DFT results

CuPt-ordered InAs0.5Sb0.5 by r2SCAN meta-GGA (remark: doubtful: it includes the strain energy of another functional's geometry) -> enthalpy of formation -0.29 eV/atom
CuAl [Pm-3m] by DFT (PBEsol) -> ρ 5.808 g/cc, mean nearest-neighbor separation 2.562 Å, a 2.958 Å, ⟨d⟩ from the Cu site to its 8 NNs 2.562 Å; vs observed: CuAl (body-centered orthorhombic): density = 5.13 g/cm³
HfTaN2 [P-3m1, No. 164] by r2SCAN meta-GGA -> cell volume per atom 11.3 A^3/atom
AgInNF [P3m1, No. 156] by PBE+D3(BJ) -> cell volume per atom 17.9 A^3/atom
AlMo [Cmmm, No. 65], fixed WMo cell by r2SCAN meta-GGA -> mean nearest-neighbor separation 2.691 Å, ⟨d⟩ from the Al site to its 8 NNs 2.751 Å
ordered InGa0.5Al0.5O3 [R3, No. 146] by RPBE -> hole effective mass m_h* harmonically averaged over directions 1.971 mₑ
TiTaSiGe [Pmmn, No. 59] by DFT (PBE) -> cell volume per atom 15.9 A^3/atom
HfGeO4 [Cmmm] by GW (G₀W₀@PBE) -> computed direct gap E_g,dir 2.963 eV
CaF2 [Fm-3m] by DFT (PBE) -> cell volume per atom 13.9 A^3/atom; vs observed: volume = 13.59 Å³/atom (diffraction)
SnSi3 [P-4m2] by DFT (PBEsol) (remark: without LO-TO splitting) -> highest phonon wavenumber at q = 0 (without LO–TO splitting) 455 cm^-1
lanthanum orthoniobate [P-4m2, No. 115] by MACE-MPA-0 (machine-learned potential) (remark: without LO-TO splitting) -> highest phonon wavenumber at q = 0 (without LO–TO splitting) 618 cm^-1; vs observed: LaNbO4 (C2/c): highest zone-centre phonon = 803 cm⁻¹ (at room temperature, by Raman spectroscopy, on a polycrystal)
FeCo2NiB4 [Pm, No. 6] by MACE-MPA-0 (machine-learned potential) -> Voigt–Reuss–Hill shear modulus 121.9 GPa, Hill Young's modulus E_H 316.8 GPa, ν_H 0.300, speed of sound (longitudinal, polycrystalline) 7.633 km s⁻¹, isotropic aggregate V_S 4.082 km s⁻¹, Debye temperature from elastic constants 683.8 K